Simulation summary

| Crystal | Symmetry | System | Method | Result | experiment |
|---|---|---|---|---|---|
| Ta4Sb2AsP | No. 164 | at the lattice parameters of Hf4Sb2AsP | DFT-HSE06 | density of states within about 0.2 eV of the Fermi level 0.504 states/eV per atom | - |
| TiO2(B) | No. 12 | - | PET-MAD-S 1.6 (machine-learned potential) | volume 11.9 Å³/atom | TiO2 (P42/mnm): volume 10.39 Å³/atom (diffraction) |